DFT results

## KLaZr2O6 in P4/mmm, at 10 GPa
PBE0@PBE results
calculated smallest valence-to-conduction band gap at the same k-point: 5.861 eV

## HfZrWMo3 in R3m, +3% biaxial strain in the (0001) plane
DFT-r2SCAN results
average DOS within approximately ±0.2 eV of the Fermi level: 0.476 states/eV per atom

## WCo2 in Fd-3m, No. 227
DFT-PBEsol results
average DOS within approximately ±0.2 eV of the Fermi level: 1.603 states/eV per atom
spin polarisation of the electronic states near the Fermi level: -10.60 %
polycrystalline shear modulus in the Voigt-Reuss-Hill approximation: 164.5 GPa
polycrystalline Young's modulus (Hill): 420.7 GPa
elastic stiffness constant C11: 499.2 GPa
elastic stiffness constant C12: 226.2 GPa

## Mg2HgSTe2 in P3m1, No. 156
r2SCAN0 results
calculated E_g: 2.37 eV

## Mg3InGaO6 in R3m, No. 160
MACE-MPA-0 (machine-learned potential) results
min. optical phonon freq. at Γ (imag. as negative): 58.56 cm-1

## MnFeCo in P3m1, No. 156, +0.8% [11-20] uniaxial strain
MEAM (force field) results
atomic volume: 11.7 Å3/atom

## CuZnPb2O6 in R3
PBEsol+D3(BJ) results
remark: doubtful: it includes the strain energy of another functional's geometry
E_form: -0.90 eV atom⁻¹

## ordered Mg0.375Zn0.625O in P3m1, No. 156, +2% equibiaxial strain in (11-20), other strain components zero
DFT-PBEsol results
mean nearest-neighbour (NN) spacing: 1.998 Å
distance from zinc to the closest atom in its first coordination shell: 2.000 Å
distance from Zn to its farthest first-shell neighbor: 2.013 Å

## Al2NAs in P3m1, No. 156
DFT-PBEsol results
calculated density: 3.726 g/cm^3
mean nearest-neighbour (NN) spacing: 2.050 Å
lattice constant a: 3.517 Å
lattice parameter c: 5.945 Å
first-shell ⟨d⟩ at the Al site: 2.032 Å

## B2 TiRu in Pm-3m, No. 221, external pressure of 4 GPa
DFT-PBE results
atomic volume: 14.4 Å3/atom
expt.: TiRu (Pm-3m) at ambient pressure: volume = 14.42 Å³/atom (diffraction)

## Ga2NAs in P3m1, No. 156, +1% biaxial strain parallel to (10-10)
PET-OMAD-S (machine-learned potential) results
atomic volume: 16.8 Å3/atom

## GePb2 in I-4m2, No. 119
DFT-PBEsol results
E_form: 0.31 eV atom⁻¹

## NaNdS2 in R-3m, No. 166, -0.5% biaxial strain parallel to (0001)
DFT-PBE results
largest atomic spin magnetic moment: 3.015 Bohr magnetons
E_strain: 0.379 meV per atom
average of the two in-plane principal stresses (tension taken as positive): -0.498 GPa

## ordered Sc0.5Ga0.5N in P-4m2, No. 115, +1.5% [100] uniaxial strain
DFT-PBEsol results
harmonic average of the effective mass of holes over crystal directions: 1.287 m_e
E_strain: 1.643 meV per atom
σ_uniaxial (tensile > 0): 2.731 GPa

## HfCoSi in F-43m, No. 216, -2.25% biaxial strain parallel to (110)
DFT-PBEsol results
atomic volume: 15.3 Å3/atom

## germanium dioxide in Cc, No. 9, +0.75% biaxial strain parallel to (001)
DFT-PBE results
electron band mass: 0.50 m_e